DFT results

crystal; space group; case; theory; volume [Å³/atom]; measured
tetragonal Ta9Os9Rh2; I4/m; -; PBE; 16.1; -
tetragonal KCu2F7; I4/mmm; -; r2SCAN; 11.5; -
orthorhombic K2Na3Cd5O5F5; Pmm2; -; r2SCAN; 13.8; -
monoclinic AsTe2; C2/m; -; r²SCAN+rVV10; 29.4; -
MnSO4; P-1; -; r²SCAN+U; 11.9; MnSO4 (Cmcm): volume 12.09 Å³/atom (diffraction)
monoclinic V3O5; Cc; -; r²SCAN+U; 10.3; V3O5 (C2/c): volume 10.17 Å³/atom (diffraction)
orthorhombic VF4; Pmna; -; r²SCAN+U+rVV10; 12.1; VF4 (P21/c): volume 12.83 Å³/atom (diffraction)
tetragonal K4PdSn4; P4_2/nmc; -; PBE; 37.2; -
orthorhombic GeTeSe; Pmm2; -; r²SCAN+rVV10; 28.6; -
NaSr3TaAs4; R3m; -; PBE; 29.9; -
MgCl2; Pa-3; -; vdW-DF-cx; 20.2; MgCl2 (P-3m1): volume 22.68 Å³/atom (diffraction)
orthorhombic Cs2NiAuO4; Amm2; -; r²SCAN+U; 23.4; -
ThHfO4; I41/a; -; r²SCAN+rVV10; 13.3; -
orthorhombic RbBaAuO2; Cmcm; -; r2SCAN; 21.8; -
Mn2FeO3; C2/m; -; r²SCAN+U; 10.7; -
tetragonal Li2Cu2HfSe4; P-42m; -; PBE; 23.3; -
tetragonal CsCl2F; P4/mmm; -; r²SCAN+rVV10; 29.5; -
Zr2ZnH2; I4/mmm; -; r2SCAN; 12.9; -
tetragonal LaMnGeH; P4/nmm; -; r2SCAN; 17.7; -
HfVF6; R-3; -; r2SCAN; 16.2; HfVF6 (Fm-3m): volume 16.25 Å³/atom (diffraction)
monoclinic NaCrP2Se6; C2; -; r²SCAN+rVV10; 23.9; -
CeCoNiAl; P63mc; -; r2SCAN; 16.9; -
Ag3CuVO4; P-1; -; r²SCAN+rVV10; 14.1; -
(Br2)(NH3)2; R-3m; -; vdW-DF2; 13.8; -
trigonal LiMgAlF6; P-31c; -; r2SCAN; 9.6; -
cubic K2TcCl6; Fm-3m; -; r2SCAN; 26.6; -
trigonal Cr2Ir3; P-3m1; non-spin-polarized; r2SCAN; 13.2; -
tetragonal ZrTaTe; P4/nmm; -; r²SCAN+rVV10; 23.2; -
rhombohedral Ba2Sr2NiO5; R-3m; -; r²SCAN+U; 16.6; -
rhombohedral SnGe4Te5; R3m; -; PBEsol; 27.1; -
orthorhombic Li2TiCl4; Imma; -; r2SCAN; 20.5; -
hexagonal CaBeSi; P6_3/mmc; -; r2SCAN; 19.0; -